Computed values

half-Heusler GdPdBi was studied in DFT-PBEsol, where its lattice parameter a equals 6.664 angstrom. In experiments on GdPdBi (F-43m), a = 6.68 Å (single crystal, XRD on crystal facets).